Calculated properties

DFT-r2SCAN predicts that Mo₂WPd₃AlGe₂ [Pm] has a cell volume per atom of 15.1 A^3/atom.
MACE-MPA-0 (machine-learned potential) predicts that Ga₂InP₃ [P3m1] has a cell volume per atom of 22.8 A^3/atom.
In the lab, SnSe2 (P-3m1) shows a volume of 25.73 Å³/atom (diffraction). SevenNet-0+D3(BJ) (machine-learned potential) predicts that SnSe₂ [P2₁/c] (remark: doubtful: it relaxed to a cell whose proportions differ from the given one's by over 8%) has a cell volume per atom of 29.3 A^3/atom.
Measurements on PbZr0.5Ti0.5O3 (alloy, P4mm) find a refractive index of 2.54 (film, ellipsometry at 633 nm). Measurements on PbZr0.5Ti0.5O3 (perovskite, P4mm) find an electronic permittivity of 5.64 (film, spectroscopic ellipsometry). DFT-PBEsol gives Pb2ZrTiO6 [Pmm2] a mean electronic dielectric constant ε∞ of 6.538, a long-wavelength index of refraction (isotropic average) of 2.557 and a lowest optical-branch frequency at the BZ center (negative for an imaginary mode) of 16.21 1/cm.
DFT-HSE06 gives Cs₄Te₃Se [Pm] a calculated E_gap of 1.86 eV.
DFT (LDA) predicts that BSe [F4̄3m] has an average DOS within approximately ±0.2 eV of the Fermi level of 0.791 states/eV per atom, a mean carrier speed at the Fermi energy of 6.518 10⁵ m/s and an energy per atom referenced to the R3̄m structure of 1041 meV atom⁻¹.
rVV10 gives ErSeI [Pmmn] (-0.5% biaxial strain in the (001) plane) (remark: not the ground state) a cell volume per atom of 34.5 A^3/atom.
PBEsol+D3(BJ) gives Li₅NBr₂ [Immm] a formation energy of -1.24 eV/atom.
DFT-PBEsol gives PdNi₂Cd [P4/mmm] a B0 of 168 GPa.
HISS predicts that InCu₃Se₂ [C2/m] has a calculated E_gap of 1.01 eV.
HISS+SOC gives Pt₂AgAuGa₄ [Pm] (+1% biaxial strain in the (010) plane) a calculated E_gap of 0.00 eV.
HSE12s predicts that AlB2 [P6/mmm] has a cell volume per atom of 8.4 A^3/atom.
DFT-PBEsol gives RuPdSi [P4/nmm] a lowest optical-branch frequency at the BZ center (negative for an imaginary mode) of 58.12 1/cm, a R(589 nm) of 43.25 %, a refractive index at 589 nm of 2.904, a k (589 nm) of 2.287, a refractive index at 193 nm of 1.494 and a k (193 nm) of 1.847.
DFT-HSE06 predicts that MnNi₇ [Im3̄m] (remark: doubtful) has a formation energy of -0.03 eV/atom.
DFT-HSE06 gives SnPTe3 [P21/m] (on the lattice of SnAsTe3) an average DOS within approximately ±0.2 eV of the Fermi level of 0.357 states/eV per atom.
DFT-r2SCAN gives ZrTi₂NbN₄ [R3m] a calculated E_gap of 0.00 eV.
MACE-MPA-0 (machine-learned potential) gives HfZrPd₁₂In₂ [I4/mmm] a C44 of 77.71 GPa, a Voigt-Reuss-Hill Poisson ratio ν_VRH of 0.313, an isotropic aggregate VP of 4.673 km s⁻¹, a transverse wave speed cT in a polycrystalline solid of 2.438 km s⁻¹ and a θD from the mean sound velocity of 318.8 K.
DFT-r2SCAN gives YAu4Ag2 [I4/mmm] (+2% biaxial strain in the (001) plane) a calculated E_gap of 0.00 eV.
DFT-PBEsol gives CsGeO₆Cl [P312] (-1.6% uniaxial strain along [11-20]) a cell volume per atom of 14.5 A^3/atom.
DFT-r2SCAN gives K2PdH6 [Fm-3m] a calculated E_gap of 3.74 eV.
HSE06+BSE predicts that MgSc2SiO6 [P-6m2] has a refractive index at λ = 589 nm from the Bethe–Salpeter equation of 2.010.
DD-RSH-CAM predicts that Tl2CdGeO4 [I-4] has a calculated lowest direct band-gap energy E_dir of 3.503 eV.
DFT-r2SCAN predicts that MnBeZn2S4 [I-42m] (on the lattice of MgBeZn2S4) has a net spin moment of 0.62 μ_B/atom.
MACE-MPA-0 (machine-learned potential) gives Li₂HgSiSSe₃ [Cm] a shear modulus (VRH average) of 15.27 GPa, a Young's modulus (Voigt–Reuss–Hill average) of 39.51 GPa, a Voigt-Reuss-Hill Poisson ratio ν_VRH of 0.293, an isotropic aggregate VP of 3.422 km s⁻¹, a transverse wave speed cT in a polycrystalline solid of 1.850 km s⁻¹ and a θD from the mean sound velocity of 213.7 K.